crystal & symmetry & case & method & remark & result & measured \\
\hline
monoclinic In$_7$P$_5$As$_2$ & Cm & - & PBE0@PBE & - & theoretical maximum gap around the Fermi energy 1.548 eV; theoretical occupied-unoccupied gap 1.548 eV & - \\
hexagonal Na$_3$Sb & P6$_3$/mmc & - & SCAN & - & theoretical maximum gap around the Fermi energy 0.908 eV; theoretical occupied-unoccupied gap 0.908 eV & band gap 1.1 eV (hexagonal, n-type photocathode) \\
wurtzite CdS & P6$_3$mc & Au$_{Cd}$ defect, 1/18 substitution & PBEsol & - & theoretical maximum gap around the Fermi energy 0.718 eV; theoretical occupied-unoccupied gap 0.000 eV & undoped CdS (P63mc): band gap 2.4 eV (295 K) \\
Hf3ZrO8 & P1 & neutral Hf vacancy (site 1 of 3), 36-atom cell & PBEsol & doubtful & theoretical maximum gap around the Fermi energy 4.119 eV & - \\
trigonal WMoS$_2$Se$_2$ & P3m1 & S$_{Se}$[0] defect (site 3 of 4), supercell size: 36 atoms & r2SCAN+rVV10 & - & theoretical maximum gap around the Fermi energy 0.572 eV; theoretical occupied-unoccupied gap 0.572 eV & WMoS2Se2 (alloy, P63/mmc): optical gap 1.74 eV (nanostructure, UV-Vis absorbance) \\
HgMgSe2 & P63mc & - & HSE06@PBE & - & theoretical maximum gap around the Fermi energy 1.065 eV; theoretical occupied-unoccupied gap 1.065 eV & - \\
MgY2Te4 & P-6m2 & neutral Y-on-Mg antisite, 28-atom cell & PBE0 & - & theoretical maximum gap around the Fermi energy 1.388 eV; theoretical occupied-unoccupied gap 0.921 eV; maximum site-projected spin moment 0.210 μ_B & - \\
tetragonal Sc$_2$AlGaN$_4$ & P4/mmm & Al$_{Sc}$[0] defect, supercell size: 32 atoms & PBE0 & - & theoretical maximum gap around the Fermi energy 2.048 eV; theoretical occupied-unoccupied gap 2.048 eV & - \\
monoclinic Al$_8$As$_7$Sb & C2 & Sn$_{As}$ defect (site 1 of 4), 14.3% Sn substitution & BLYP & - & theoretical maximum gap around the Fermi energy 1.046 eV; theoretical occupied-unoccupied gap 0.000 eV & - \\
rhombohedral Zn$_2$SSe & R3m & V$_{Zn}$[0] defect (next to 1 S and 3 Se), supercell size: 28 atoms & r2SCAN & - & theoretical maximum gap around the Fermi energy 2.124 eV; theoretical occupied-unoccupied gap 0.000 eV & - \\
Hf2GeSiO8 & I-4 & - & PBE & - & theoretical maximum gap around the Fermi energy 4.454 eV; theoretical occupied-unoccupied gap 4.454 eV & - \\
ordered Al0.5In0.5GaS3 & R3 & - & HSE06@PBE & - & theoretical maximum gap around the Fermi energy 2.127 eV; theoretical occupied-unoccupied gap 2.127 eV & - \\
trigonal CdHg$_2$Zn$_3$Te$_6$ & P3m1 & Cd$_{Hg}$[0] defect (site 2 of 2), supercell size: 36 atoms & r2SCAN & - & theoretical maximum gap around the Fermi energy 0.707 eV; theoretical occupied-unoccupied gap 0.707 eV & - \\
SnPbSSe & Pmc21 & Sb substituting for Pb, 12.5% Sb & rVV10 & - & theoretical maximum gap around the Fermi energy 0.528 eV; theoretical occupied-unoccupied gap 0.000 eV & - \\
tetragonal ScPO$_4$ & I$\bar{4}$ & - & PBEsol & - & theoretical maximum gap around the Fermi energy 5.111 eV; theoretical occupied-unoccupied gap 5.111 eV & ScPO4 (I41/amd): optical gap 7.5 eV (powder, exciton peak in VUV luminescence excitation spectrum) \\
ZnTe & Imm2 & under -3% of biaxial strain in the (110) plane & PBE & - & theoretical maximum gap around the Fermi energy 1.135 eV; theoretical occupied-unoccupied gap 1.135 eV & unstrained ZnTe (zincblende, F-43m): band gap 2.3 eV \\
rhombohedral ScAlO$_3$ & R3c & V$_{Sc}$[0] defect, supercell size: 40 atoms & r2SCAN & - & theoretical maximum gap around the Fermi energy 4.225 eV; theoretical occupied-unoccupied gap 0.217 eV & - \\
trigonal CdZn$_2$O$_3$ & P3m1 & V$_{O}$[0] defect (site 4 of 6), supercell size: 36 atoms & HSE06@PBE & - & theoretical maximum gap around the Fermi energy 1.234 eV; theoretical occupied-unoccupied gap 1.234 eV & - \\
monoclinic RbH$_2$CdOI$_3$ & Cc & N$_{O}$ defect, 1/4 substitution & HSE06@PBE & - & theoretical maximum gap around the Fermi energy 2.999 eV; theoretical occupied-unoccupied gap 2.999 eV; net spin magnetization integrated over the cell 1 μ_B; maximum site-projected spin moment 0.278 μ_B & - \\
willemite-II Si$_3$N$_4$ & - & V$_{N}$[0] defect, supercell size: 28 atoms & LDA & - & theoretical maximum gap around the Fermi energy 1.776 eV; theoretical occupied-unoccupied gap 0.000 eV & undoped Si3N4 (amorphous): band gap 5.0 eV (stoichiometric) \\
monoclinic LaYH$_2$O$_4$ & Pm & H$_{i}$[0] defect, supercell size: 32 atoms & HSE06@PBE & - & theoretical maximum gap around the Fermi energy 3.023 eV; theoretical occupied-unoccupied gap 2.415 eV; net spin magnetization integrated over the cell 1 μ_B; maximum site-projected spin moment 0.181 μ_B & - \\
rhombohedral MgIn$_2$Se$_4$ & R$\bar{3}$m & - & PBE0@PBE & - & theoretical maximum gap around the Fermi energy 1.867 eV; theoretical occupied-unoccupied gap 1.867 eV & - \\
GaAlTe$_2$ & - & Al$_{Ga}$[0] defect in a sheet, -0.8% in-plane biaxial strain, 36-atom supercell & PBEsol & - & theoretical maximum gap around the Fermi energy 1.825 eV; theoretical occupied-unoccupied gap 1.825 eV & - \\
triclinic HgZnGa$_4$S$_8$ & P1 & - & PBE & - & theoretical maximum gap around the Fermi energy 1.639 eV; theoretical occupied-unoccupied gap 1.639 eV & - \\